At the HSE level, NbTaYLaO8 [C2] (remark: doubtful: it includes the strain energy of another functional's geometry) shows a formation energy referenced to the C2 phases of La2TaNbO8 and Y2TaNbO8 of 13.09 meV atom⁻¹. At the PET-OMat-S (machine-learned potential) level, Ba substituting for Rb (next to 4 As, 4 Ca, 4 Rb and 2 Sb) in Rb2Ca2AsSb [P4mm] (under +1.5% of biaxial strain in the (001) plane, 1 in 8) shows an energy of substitution of 0.0 eV. According to DFT-LDA, a neutral molybdenum monovacancy (V_Mo) (site 2 of 2) in molybdenum mononitride [P63/mmc] (32-atom host supercell) has a density of states within about 0.4 eV of the Fermi energy of 0.399 states/eV per atom. According to GGA-PBEsol, GaInNSb(11-20) surface [R3m] (film thickness 9.7 Å) has a work function of 4.3 eV. At the GGA-PBE level, GeSi2 [P1] shows a unit cell dimension a of 3.928 Å, a length of lattice vector b of 6.811 Å and a unit cell dimension c of 10.38 Å. At the rev-vdW-DF2 level, CrGaS2Br2 [Pmm2] shows a bulk modulus of 29 GPa. According to PBE+D3(BJ), a nanosheet of ZrHfSe3Te [P21/m] (N = 2 layers) has an average nearest-neighbour interatomic distance of 2.700 Å, a thickness excluding van der Waals radii of 9.940 Å and a mean interlayer spacing ⟨d⟩ of 6.269 Å. According to DFT-LDA, SnPbTl2Te4 [C2/m] has a density of states within about 0.2 eV of the Fermi energy of 0.601 states/eV per atom. At the DFT-LDA level, gallium replacing tungsten (Ga_W) in MoWS2Se2 [P-6m2] (1 out of 4) (remark: doubtful: it includes the strain energy of another functional's geometry) shows an energy of substitution of 4.4 eV. According to rev-vdW-DF2, a sheet of MgGeSi2O6 [R3] (2 layers) (remark: doubtful) has a CBM depth below vacuum of 1.5 eV. According to GGA-PBE, Sn3CSi12 [P3m1] (remark: doubtful: it includes the strain energy of another functional's geometry) has a formation energy referenced to the P3m1 phases of SnSi3 and CSi3 of 16.60 meV atom⁻¹. At the revPBE level, Zn3Mg3Te2Se4 [Cm] (remark: doubtful: it includes the strain energy of another functional's geometry) shows a formation energy referenced to the P3m1 phases of MgZnTe2 and MgZnSe2 of 9.077 meV atom⁻¹. At the GGA-PBE level, Ti2Ta2C3 [R3m] (remark: doubtful: the average over energy may be far from the value at the Fermi level itself, and can even change the other way) shows a density of states within about 0.4 eV of the Fermi energy of 0.593 states/eV per atom. According to r²SCAN, Li substituting for Cd in zinc-blende CdTe [F-43m] (1 in 16) has a unit cell dimension a of 6.538 Å, an average distance from the dopant site to its 4 nearest neighbors of 2.741 Å and a relative change in mean atomic volume of -1.143 %. According to revPBE+D3(BJ), a nanosheet of PAsO4 has a CBM depth below vacuum of 4.1 eV. According to GGA-PBE, cobalt replacing chromium (Co_Cr) (next to 12 Cr and 2 P) in Cr3P [I-4] (8.33% Co substitution) has a unit cell dimension a of 9.078 Å, a unit cell dimension c of 4.469 Å and an average distance from the dopant site to its 14 nearest neighbors of 2.652 Å. According to GGA-PBEsol, Heusler InCo2Fe(110) surface [Fm-3m] (film thickness 6.2 Å) has an average nearest-neighbour interatomic distance of 2.472 Å, a film thickness measured between the outermost atomic centers of 4.887 Å and a minimum interatomic distance of 2.440 Å. At the PET-OMat-S (machine-learned potential) level, a neutral silicon-on-germanium antisite defect (Si_Ge) in Si2GeSn [Pmm2] (32-atom cell, μi = μi(pure element)) shows an E_f of 0.1 eV. According to GGA-PBEsol, ZrCdAu6Se4S2 [P1] has an electron band mass of 0.23 m_0. At the DFT-LDA level, V2MoO8 [Cm] shows an electron band mass of 1.23 m_0. At the GGA-PBE level, a (001)-cut slab of VHfGe (roughly 7 angstroms thick, using the ordered phase's crystallographic axes, outermost germanium atoms replaced by gallium) shows an average nearest-neighbour interatomic distance of 2.658 Å, a thickness excluding van der Waals radii of 4.758 Å and a distance from a substituted site to the nearest host atom in the film of 2.671 Å. At the RPBE level, a nanosheet of Mo4TeSeS6 shows a mh* (harmonic average over directions) of 0.659 m_0. At the PBE0@PBE level, pyrite-type CdSe2(001) surface (film thickness 6.7 Å) shows a computed band gap of 2.2 eV. According to PBE+D4, strontium chloride [P-62m] (remark: doubtful: the cell isn't fully relaxed) has an atomic volume of 26 Å3/atom. In experiments on SrCl2 (Fm-3m), the volume is 28.30 Å³/atom (diffraction).